Simulation summary

| formula | symmetry | case | method | remark | result | lab value |
|---|---|---|---|---|---|---|
| CdGaInS₄ | P222 | - | MACE-MPA-0 (machine-learned potential) | - | incompressibility 36 GPa | - |
| ordered Cd₀.₆₂₅Zn₀.₃₇₅S | Cm | - | MACE-MPA-0+D3(BJ) (machine-learned potential) | - | modulus of rigidity (Hill average) 18.89 GPa; Young's modulus E in the Hill approximation 51.56 GPa; polycrystalline Poisson's ratio ν (Hill average) 0.365; isotropic aggregate VP 4.392 km s⁻¹; transverse sound velocity vt of the polycrystalline aggregate 2.027 km s⁻¹; Debye temperature derived from elastic moduli 239.4 K | - |
| ordered Sn₀.₅Ge₀.₂₅Si₀.₂₅ | Pmm2 | uniaxial strain ∥ [001]: +1% | PBE | - | maximum distance from Ge to its first-shell neighbors 2.682 Å; strain averaged over the two transverse directions -0.289 % | - |
| MoMn3O8 | P2/m | -2% biaxial strain in the (001) plane | PBE | doubtful | N(E) within ~0.4 eV of EF 0.349 states/eV per atom; spin polarization near the Fermi level -13.36 % | - |
| Ta2CrB2 | P4/mbm | - | PET-OMat-S (machine-learned potential) | - | V/N 11.4 Å3/atom | - |
| AlAs₄In₅Sb₂ | Pmm2 | - | SevenNet-l3i5 (machine-learned potential) | - | enthalpy of formation -0.22 eV atom⁻¹ | - |
| TaNiSi2 | Pmm2 | - | PET-OMat-S (machine-learned potential) | - | wavenumber of the lowest-lying optical phonon at the Brillouin zone centre (negative if imaginary) 45.39 1/cm | - |
| GeMoSi₃V | Amm2 | - | PET-MAD-S 1.6 (machine-learned potential) | - | V/N 13.3 Å3/atom | - |
| ordered Mg₀.₅Zn₀.₅Cl₂ | C2/m | - | PBE+D3(BJ) | - | shortest Mg nearest-neighbour distance 2.492 Å; maximum distance from Mg to its first-shell neighbors 2.498 Å | - |
| K₂OSe | P6₃mc | - | LDA | - | calculated lowest direct band-gap energy E_dir 0.765 eV | - |
| S₄SnZr | P3m1 | - | rVV10 | - | direction-averaged hole mass mh (harmonic mean) 0.839 m_e | - |
| AlLa₂O₆Sc | R-3 | - | PBEsol | - | V/N 11.9 Å3/atom | - |
| Ge | - | - | PBE | - | V/N 24.2 Å3/atom | volume 22.64 Å³/atom (298 K, diffraction) |
| Si5GeN8 | Pm | +2.4% uniaxial strain along [010], other dimensions held | PBEsol | - | average nearest-neighbour interatomic distance 1.750 Å; shortest N nearest-neighbour distance 1.727 Å; maximum distance from N to its first-shell neighbors 1.842 Å | - |
| ordered Ba₀.₅Sr₀.₅Hf₀.₅Zr₀.₅O₃ | F-43m | biaxial ε∥ = -1%, (001) plane | SevenNet-l3i5 (machine-learned potential) | - | V/N 14.6 Å3/atom | - |
| Bi₃Sb | R3m | under biaxial strain of +1.5% in the (0001) plane, other dimensions fixed | PBEsol | without LO-TO splitting | highest Γ-point phonon frequency 125 1/cm | - |